DFT results

germanium dioxide (space group R32, #155) by PBE => ΔE$_f$ -1.53 eV atom⁻¹; vs experiment: GeO2 (phase not stated): formation enthalpy -580 kJ/mol, or -2.004 eV/atom (298 K)
AlCu (space group R-3m), neutral Cu vacancy, 32-atom cell, Al-rich by MACE-MPA-0 (machine-learned potential) => ΔE$_f$ 0.57 eV
MgCdTe2 (space group R3m), Zn substituting for Mg, under -2% of biaxial strain in the (0001) plane ({111} on the underlying cubic axes), 1 in 7 by PBE (remark: doubtful: it includes the strain energy of another functional's geometry) => substitution energy E$_{sub}$ 0.44 eV
Li5TlIn (space group R3m), (11-20) surface, 4.6 Å film by LDA => calculated E$_g$ 0.00 eV
TaNbW2CN3 (space group P4mm) by PBEsol => DOS within ~0.4 eV of E$_F$ 0.370 states/eV per atom
zinc telluride (110) surface (space group F-43m, #216), 13.1 Å thick by PBE => calculated lowest direct band-gap energy E$_{dir}$ 1.564 eV; vs experiment: bulk ZnTe (F-43m): band gap 2.39 eV (2 K)
As$_2$BeGe (11-20) surface (space group R3m, #160), 3.8 Å thick by RPBE => conduction band minimum below the vacuum level 4.22 eV
Fe$_2$HfMoSb$_2$ (11-20) surface (space group R3m, #160), 8.4 Å thick by PBE (remark: doubtful) => calculated E$_g$ 0.00 eV
Ge$_2$Si (space group P-1, #2) by PBE => unit-cell parameter a 4.004 Å, b-axis lattice constant 6.935 Å, unit cell dimension c 10.57 Å
ordered In$_{0.25}$Ga$_{0.75}$P (010) surface (space group Cm, #8), 5.9 Å thick by PBE0@PBE => conduction band minimum below the vacuum level 4.36 eV
TiMoGeSi3 (space group C2), (100) surface, 4.1 Å film by PBEsol => work function 4.67 eV
CuO$_2$Sn (space group P4mm, #99), free-standing 2D crystal, N = 2 layers by PBE+D3(BJ) => work function 5.09 eV
anatase titanium dioxide (110) surface (space group I4$_1$/amd, #141), 6.6 Å thick by LDA => mean nearest-neighbour distance 1.833 Å, film thickness (nucleus to nucleus) 5.524 Å, minimum nearest-neighbour distance 1.776 Å
NbS$_2$Se$_2$V, free-standing 2D crystal by PBE => DOS within ~0.4 eV of E$_F$ 0.570 states/eV per atom, spin polarization ratio near the Fermi energy 25.64 %, highest spin moment of any atom 1.112 μB
ClPZr (space group P3m1, #156), neutral Zr self-interstitial ($\mathrm{Zr_{i}}$), +0.8% biaxial strain in the (0001) plane, 27-atom supercell by PBE+D3(BJ) => largest displacement magnitude among host-lattice atoms 0.216 Å
příbramite (CuSbSe2) (space group Pnma), (010) surface, 10.1 Å film by PBEsol (remark: doubtful: it includes the strain energy of another functional's geometry) => surface energy γ 0.44 J/m^2
SnGeSi10 (space group Cm) by PET-OMAD-S (machine-learned potential) => incompressibility 80 GPa
CoO$_2$Pt delafossite (11-20) surface, 4.2 Å thick by PBE+U => DOS within ~0.2 eV of E$_F$ 0.542 states/eV per atom
CdZnSe2 (space group Cm), (010) surface, 6.2 Å film by PBEsol => surface energy γ 0.34 J/m^2
AlN (space group Fm-3m) by PBE => calculated maximum gap around the Fermi energy 4.425 eV, calculated E$_{gap}$ (HOMO-LUMO) 4.425 eV; vs experiment: AlN (phase not stated): band gap 6.2 eV (extrapolated to 0 K, Varshni fit)
Na3AgIn2 (space group Fd-3m) by AM05 => DOS within ~0.4 eV of E$_F$ 0.349 states/eV per atom
C$_2$HfSi (11-20) surface (space group R3m, #160), 9.9 Å thick by RPBE => conduction band minimum below the vacuum level 2.78 eV
Cs$_2$P$_3$ (space group Fmmm, #69) by HSE06@PBE => calculated maximum gap around the Fermi energy 1.306 eV, calculated E$_{gap}$ (HOMO-LUMO) 1.306 eV
Se$_2$Te$_2$Ti$_5$ (110) surface (space group C2/m, #12), 10.0 Å thick by PBEsol => DOS within ~0.2 eV of E$_F$ 0.983 states/eV per atom